Computed values

Task: estimate the rVV10 result for laitakarite (Bi4Se3) (R-3m) (+3% biaxial strain in the (0001) plane, other dimensions held).
Answer: frequency of the lowest Γ-point optical mode (negative values denote imaginary frequencies) 18.99 1/cm

Q: What does DFT (PBEsol) give for ZnNi₂Ga (Fm3̄m)?
A: The calculated band gap is 0.0 eV.

Task: estimate the r2SCAN meta-GGA result for ZnNi2AuN (P4/mmm) (on the lattice of MgNi2AuN).
Answer: frequency of the lowest Γ-point optical mode (negative values denote imaginary frequencies) 43.10 1/cm

Task: estimate the r2SCAN meta-GGA result for AgAlSeTe (I2₁2₁2₁).
Answer: density ρ 5.136 g/cm3, mean nearest-neighbor separation 2.539 angstrom, lattice parameter along the a axis 6.112 angstrom, b lattice parameter 6.310 angstrom, lattice constant c 11.45 angstrom and Al-site bond length averaged over the 4 nearest neighbours 2.514 angstrom

Task: estimate the DFT-LDA result for Cu2Co2PtNi (P4/mmm) (-1% biaxial strain in the (001) plane).
Answer: average DOS within approximately ±0.2 eV of the Fermi level 1.205 states/eV per atom, spin polarization near EF -65.11 % and maximum site-projected spin moment 1.660 μB

Q: What does r2SCAN+rVV10 give for FeGa₃ (iron trigallide) (P4₂/mnm)?
A: The V/N is 15 Å^3/atom.
In the lab, FeGa3 (P42/mnm) shows a volume of 16.07 Å³/atom (diffraction).

Q: What does BEEF-vdW give for ZnInGaSe₄ (I4̄)?
A: The V/N is 27 Å^3/atom.

Task: estimate the AM05 result for ScCdGaAl (Pmmm).
Answer: V/N 18 Å^3/atom

Task: estimate the r2SCAN+D3(BJ) result for HfSn₂S₆ (R3̄).
Answer: V/N 23 Å^3/atom

Q: What does DFT-LDA give for Na₂MoBr₆ (R3̄)?
A: The average DOS within approximately ±0.2 eV of the Fermi level is 0.618 states/eV per atom, the spin polarization near EF is 100 % and the maximum site-projected spin moment is 1.611 μB.

Task: estimate the r2SCAN meta-GGA result for AgMg₂GaS₄ (I4̄2m).
Answer: directional harmonic mean hole mass ⟨1/mh*⟩⁻¹ 1.988 mₑ

Task: estimate the DFT (PBEsol) result for Sc₃Zn₄Si₂ (P6̄2m).
Answer: frequency of the lowest Γ-point optical mode (negative values denote imaginary frequencies) 133.3 1/cm, ab-plane electron-phonon resistivity at room temperature 32.98 μΩ·cm, phonon-limited resistivity along the c axis at room temperature 34.22 μΩ·cm, λ 0.217 and electron mean free path λ (300 K) 8.495 nm